DFT results

Q: What does LDA give for a 2D sheet of CuFeCl₄ in C2/m (2-layer-thick film)?
A: The N(E) within ~0.2 eV of EF is 0.566 states/eV per atom, the spin polarization near the Fermi level is -75.36 % and the highest spin moment of any atom is 3.566 μB.

Q: What does SevenNet-0 (machine-learned potential) give for ordered Hf₀.₂₅Zr₀.₇₅O₂ in I4̄2m?
A: The ZrO₂–HfO₂ mixing energy (P42/nmc endmembers as reference) is -0.433 meV/atom.

Task: estimate the PBE result for a sodium tetraselenophosphate(100) slab in P4̄2₁c (11.0 Å thick film).
Answer: ionization potential (IP) 5.42 eV

Q: What does PBEsol give for Li₈Na₄HgPb₃ in Pm3̄m?
A: The formation energy per atom is -0.26 eV per atom.

Q: What does SevenNet-0 (machine-learned potential) give for a Cd₃SeTe₂(100) slab in I4̄m2 (6.8 Å thick film)?
A: The γ_surf is 0.21 J m-2.

Q: What does optB88-vdW give for a 2D sheet of WMoSe₂Te₂ in Pm (layer number N = 1)?
A: The ionization potential (IP) is 5.13 eV.

Task: estimate the PW91 result for an AgAl(101̄1) slab in R3̄m (10.2 Å thick film) (remark: doubtful).
Answer: N(E) within ~0.2 eV of EF 0.293 states/eV per atom

Q: What does PBE give for a (11-20) film of MgZnO2 (about 8 Å thick ({110} on the underlying cubic axes))?
A: The calculated electronic band gap is 0.96 eV.

Task: estimate the r2SCAN+rVV10 result for a sheet of BN in P-6m2 (3 layers).
Answer: calculated Eg (direct) 5.242 eV
Experimentally, BN (hexagonal (layered), P63/mmc) has a smallest direct gap of 6.42 eV (film, 300 K, photocurrent excitation spectroscopy).

Q: What does PBEsol give for InGa2Al3P6 in Cm?
A: The static dielectric constant κ is 11.7.

Q: What does PBEsol give for Mo2AsP in Pmn21?
A: The a is 3.262 angstrom, the lattice constant b is 5.829 angstrom, the c-axis lattice parameter is 6.324 angstrom, the theoretical density is 8.224 g/cc, the average nearest-neighbor distance ⟨dNN⟩ is 2.469 angstrom and the shortest interatomic distance is 2.434 angstrom.

Task: estimate the PET-OMat-S (machine-learned potential) result for LaCu3Pt2 in P6/mmm.
Answer: c44 47.79 GPa, maximum zone-centre phonon frequency ω_max of the modelled cell 224.6 1/cm, LaCu₅–LaPt₅ mixing energy (P6/mmm endmembers as reference) -131.2 meV/atom, Poisson's ratio (Voigt–Reuss–Hill average) 0.334, vL (polycrystal) 4.031 km s⁻¹ and speed of sound (shear waves, polycrystal) 2.011 km s⁻¹

Task: estimate the PBEsol result for YScNb2O8 in P2.
Answer: a 5.007 angstrom, lattice constant b 5.401 angstrom, c-axis lattice parameter 5.154 angstrom, theoretical density 5.356 g/cc, average nearest-neighbor distance ⟨dNN⟩ 1.951 angstrom and ∠(a, c) of the conventional cell 95.19 deg

Task: estimate the PBEsol result for Mn₃Co₂IrGe₆ in Cmmm.
Answer: average bond length from Ir to its 10 closest atoms 2.517 angstrom

Task: estimate the r2SCAN result for a HfCoNiSi₂(010) slab in C2/m (5.5 Å thick film).
Answer: N(E) within ~0.2 eV of EF 0.898 states/eV per atom

Task: estimate the PBEsol result for the (110) surface of B2 NiAl in Pm-3m (10.1 Å film).
Answer: γ_surf 1.83 J m-2